Task: estimate the OFR2 result for Ti₂VAg (P4₂/mmc, #131).
Answer: theoretical band gap 0.00 eV

Q: What does r²SCAN give for YRuAl (P-62m)?
A: The theoretical band gap is 0.00 eV.

Experiment gives unstrained MgSiP2 (chalcopyrite, I-42d) a band gap of 2.03 eV (298 K, pseudodirect, E perpendicular to c, photoconductivity).
Task: estimate the HSE06 result for chalcopyrite MgSiP2 (I-42d) (+2.25% shear strain between [100] and [001]).
Answer: theoretical band gap 1.97 eV

Measurements on AgAlO2 (orthorhombic β, Pna21) find a band gap of 2.95 eV.
Task: estimate the DD-r2SCANH result for silver aluminium oxide (P6₃/mmc, #194).
Answer: theoretical band gap 3.22 eV

Q: What does HSE06 give for LaAuF₆ (Fm-3m, #225)?
A: The theoretical band gap is 0.00 eV.

Task: estimate the PBEsol result for TiCo₂Al₂ (I4/mmm, #139).
Answer: theoretical band gap 0.00 eV

Experiment gives Ta (Im-3m) a band gap of 0 eV (a metal, no gap).
Q: What does HISS+SOC give for bcc elemental tantalum?
A: The theoretical band gap is 0.00 eV.

Q: What does r²SCAN give for Ta₃P₅ (Cmcm, #63)?
A: The theoretical band gap is 0.00 eV.

Q: What does PBEsol+SOC give for VFe₂Cu (I-4m2, #119) (remark: doubtful)?
A: The theoretical band gap is 0.00 eV.

Task: estimate the PBEsol result for gadolinium orthovanadate (P4/nbm, #125) (-3% [110] uniaxial strain, lateral dimensions fixed).
Answer: theoretical band gap 2.05 eV

Task: estimate the optB86b-vdW result for Ti₅Pd (Cmmm, #65).
Answer: theoretical band gap 0.00 eV

Q: What does DD-RSH-CAM give for Na₂InAlSe₄ (I-4, #82) (same cell size and shape as Ag₂InAlSe₄)?
A: The theoretical band gap is 4.07 eV.